Calculated properties

formula, space group, system, method, remark, result, measured
cubic caesium tin bromide, -, "biaxially strained by +2.4% in the (111) plane, cell otherwise fixed", PBEsol, -, mean distance to the nearest neighbour 3.158 Å; shortest distance from Br to its first shell of neighbours 2.923 Å; longest distance from Br to its first shell of neighbours 2.923 Å, -
CaCO3, Pnma, -, PBEsol, -, volume 12.3 Å³/atom, volume = 11.35 Å³/atom (diffraction)
Hf5NbN6, P-3m1, (0001)-plane biaxial strain: +1%, SCAN, -, volume 11.4 Å³/atom, -
gallium monoselenide (GaSe), -, 2D sheet, PBE, -, lowest optical phonon at the zone centre (negative if imaginary) 55.67 cm⁻¹, -
SrAu2Se4, I41/a, -, LDA, -, mean electron mass 0.63 m_e, -
Ru3Pt, Imm2, -, PBEsol, -, lattice constant a 2.712 Å; lattice constant b 8.623 Å; lattice constant c 4.695 Å; density 15.07 g/cm³; mean distance to the nearest neighbour 2.642 Å, -
InB7P5As3, Cm, -, PBE, -, density of states within about 0.4 eV of the Fermi level 0.057 states/eV per atom, -
MgMnZnN3, Cc, (100)-plane biaxial strain: +2.4%, PBE, -, lattice constant a 9.529 Å; lattice constant b 5.756 Å; lattice constant c 5.305 Å; density 4.261 g/cm³; mean distance to the nearest neighbour 1.873 Å; shortest distance from Mg to its first shell of neighbours 2.090 Å, -
Hg3S2Se, Cm, -, r²SCAN, -, density 7.544 g/cm³; mean distance to the nearest neighbour 2.583 Å; lattice constant a 15.75 Å; lattice constant b 4.257 Å; lattice constant c 10.15 Å; β of the conventional cell 105.5 °, -
LaScSi2O7, C2, (010)-plane biaxial strain: +1.6%, r²SCAN, -, mean electron mass 2.20 m_e, -
antifluorite sodium monoxide, -, -, r²SCAN, -, energy relative to the P63/mmc structure -148.9 meV/atom, -
GeSi2N4, Pm, "biaxially strained by +2.4% in the (100) plane, cell otherwise fixed", GFN1-xTB (tight binding), -, "hole mass (harmonic mean over directions) 1.978 m_e; energy relative to the unstrained cell 16.37 meV/atom; mean in-plane stress, positive in tension 8.831 GPa", -
willemite-II trisilicon tetranitride, I-43d, at 12 gigapascals, GFN1-xTB (tight binding), -, calculated smallest direct gap 5.044 eV, "Si3N4 (Fd-3m) at ambient pressure: band gap = 4.85 eV (powder, soft X-ray emission and absorption)"
carrollite (copper cobalt sulfide), -, at 1.5 gigapascals, PBEsol, -, lattice constant a 9.315 Å; density 5.090 g/cm³; mean distance to the nearest neighbour 2.218 Å; mean distance from the Co site to its 6 nearest neighbours 2.218 Å, "CuCo2S4 (carrollite, Fd-3m) at ambient pressure: density = 4.83 g/cm³; CuCo2S4 (spinel (H1_1), Fd-3m) at ambient pressure: a = 9.48 Å"
Sn2Si2CGe3, Amm2, -, LDA, -, calculated band gap 0.00 eV, -
aluminium orthophosphate (AlPO4), I-4, (001)-plane biaxial strain: -2.25%, optB88-vdW, doubtful, hole mass (harmonic mean over directions) 6.103 m_e, -